DFT results

Q: What does r2SCAN+U+rVV10 give for AgFeCl6 (space group R3)?
A: The volume is 23.8 Å³/atom.

Task: estimate the r2SCAN+rVV10 result for tetragonal Li2MgSiSe4 (space group I-42m).
Answer: volume 23.1 Å³/atom

Q: What does DFT (PBE) give for NaCrSe2 (space group R-3m)?
A: The volume is 21.1 Å³/atom.
Experiment gives it a volume of 20.34 Å³/atom (4 K, diffraction).

Q: What does r2SCAN+rVV10 give for rhombohedral VI3 (space group R-3)?
A: The volume is 34.3 Å³/atom.

Task: estimate the DFT (r2SCAN) result for monoclinic CoMnSe2 (space group Cm).
Answer: volume 20.7 Å³/atom

Q: What does PBE0 give for KIF4 (space group P4/mmm)?
A: The volume is 22.1 Å³/atom.

Q: What does r2SCAN+rVV10 give for Rb2NaScCl6 (space group Fm-3m)?
A: The volume is 27.1 Å³/atom.

Q: What does DFT (r2SCAN) give for cubic LiTl2LuCl6 (space group Fm-3m)?
A: The volume is 26.3 Å³/atom.

Task: estimate the DFT (r2SCAN) result for tetragonal MnCoZn2 (space group I4/mmm).
Answer: volume 12.7 Å³/atom

Q: What does DFT (PBEsol) give for triclinic MgSn(OH)6 (space group P1)?
A: The volume is 7.8 Å³/atom.

Q: What does DFT (PBE) give for hexagonal Sc3Ti2Ga3 (space group P63/mcm)?
A: The volume is 19.1 Å³/atom.

Q: What does DFT (r2SCAN) give for α-GaO(OH)?
A: The volume is 8.2 Å³/atom.
When GaO(OH) (Pnma) is measured, the volume is 8.21 Å³/atom (303 K, diffraction).

Q: What does DFT (r2SCAN) give for cubic Ca3LaN3 (space group Pm-3m)?
A: The volume is 18.6 Å³/atom.

Q: What does r2SCAN+U give for monoclinic Co3TeO6 (space group C2/c)?
A: The volume is 11.3 Å³/atom.
Measurements on it find a volume of 11.28 Å³/atom (292 K, diffraction).

Task: estimate the DFT (PBEsol) result for orthorhombic UIrSi (space group Pnma).
Answer: volume 16.4 Å³/atom

Task: estimate the r2SCAN+U result for triclinic Sr3(VO)2(AsO4)4 (space group P1).
Answer: volume 13.3 Å³/atom